DFT results

monoclinic Ge2STe (Pm), strained +4.5% in shear between [001] and [010] by CHGNet 0.3.0 (machine-learned potential) → energy relative to the unstrained cell -1.491 meV/atom, shear stress 0.073 GPa
trigonal InGa3N4 (P3m1) by GW (G₀W₀@PBE) → computed band gap 1.24 eV [experimental value: In0.25Ga0.75N (alloy, wurtzite, P63mc): band gap 2.71 eV (film, spectroscopic ellipsometry)]
GeSi4 (C2/m) by GFN1-xTB (tight binding) → shear modulus (Hill average) 43.90 GPa, Young's modulus (Hill average) 111.9 GPa, Poisson's ratio (Hill average) 0.274, Vickers hardness (empirical estimate) 6.628 GPa, longitudinal speed of sound in a polycrystal 7.173 km/s, transverse speed of sound in a polycrystal 4.001 km/s [experimental value: Si0.8Ge0.2 (alloy, Fd-3m): Young's modulus 141 GPa (polycrystal, n-type, ball milled, spark plasma sintered, nanoindentation), Poisson's ratio 0.235 (polycrystal, n-type, ball milled and hot pressed), nanoindentation hardness 13.7 GPa (polycrystal, n-type, spark plasma sintered)]
RuGa (Pnma) by DFT (PBEsol) → volume 14.5 Å³ per atom [experimental value: RuGa (Pm-3m): volume 13.64 Å³/atom (diffraction)]
hexagonal ScCo3B2 (P6/mmm) by PET-OMat-S (machine-learned potential) → volume 10.2 Å³ per atom [experimental value: volume 10.27 Å³/atom (diffraction)]
tetragonal Co2CuAl (P4/mmm) by PET-OMat-S (machine-learned potential) → shear modulus (Hill average) 73.36 GPa, Young's modulus (Hill average) 191.8 GPa, Poisson's ratio (Hill average) 0.307
PdPtTe2 (P-3m1) by DFT (PBEsol) → density of states within about 0.2 eV of the Fermi level 0.515 states/eV per atom, mean Fermi velocity 5.807 10⁵ m/s, shear modulus (Hill average) 22.53 GPa, Young's modulus (Hill average) 63.77 GPa, elastic constant C11 160.1 GPa, elastic constant C12 121.2 GPa
CuGaCl4 (Cmmm), at 8 GPa by rev-vdW-DF2 → volume 18.5 Å³ per atom [experimental value: CuGaCl4 (P-42c) at ambient pressure: volume 24.90 Å³/atom (288 K, diffraction)]
rhombohedral Sb2STe2 (R3m) by PBE+D3(BJ) → lattice constant a 4.144 Å, lattice constant c 28.68 Å, density 6.198 g/cm³, mean distance to the nearest neighbour 2.899 Å, shortest distance from Sb to its first shell of neighbours 2.731 Å, longest distance from Sb to its first shell of neighbours 3.186 Å
hexagonal Lu2InGaO6 (P-6m2) by DFT (PBEsol) → formation energy -2.65 eV per atom
cubic CdCl2 (Fm-3m) by r2SCAN meta-GGA → computed band gap 1.97 eV [experimental value: CdCl2 (R-3m): band gap 6.4 eV (single crystal, near-normal-incidence reflectance)]
MnFePt2 (P4/mmm) by r2SCAN meta-GGA → density of states within about 0.4 eV of the Fermi level 0.539 states/eV per atom, largest spin moment on one atom 3.826 μB
KNbO3 (P4mm), -2.25% uniaxial strain along [110] by r2SCAN+D3(BJ)-ATM → energy relative to the unstrained cell 5.487 meV/atom, uniaxial stress, positive in tension -6.030 GPa
cubic LiI, (001)-plane biaxial strain: -3% by DFT (PBEsol) → volume 24.6 Å³ per atom [experimental value: unstrained LiI (Fm-3m): volume 27.00 Å³/atom (diffraction)]
δ-CsPbI3 (Pnma) by DFT (PBEsol) → density 5.462 g/cm³, mean distance to the nearest neighbour 3.294 Å, lattice constant a 10.43 Å, lattice constant b 4.763 Å, lattice constant c 17.65 Å, shortest distance from Pb to another atom 3.080 Å [experimental value: a = 10.45, b = 4.796, c = 17.76 Å (single crystal, 295 K, single-crystal X-ray diffraction, on the paper's own axes)]
cubic NiSi2 (Fm-3m), uniaxial ε_[001] = -4.5%, ε⊥ = 0 by r2SCAN meta-GGA → density of states within about 0.2 eV of the Fermi level 0.254 states/eV per atom, mean Fermi velocity 6.392 10⁵ m/s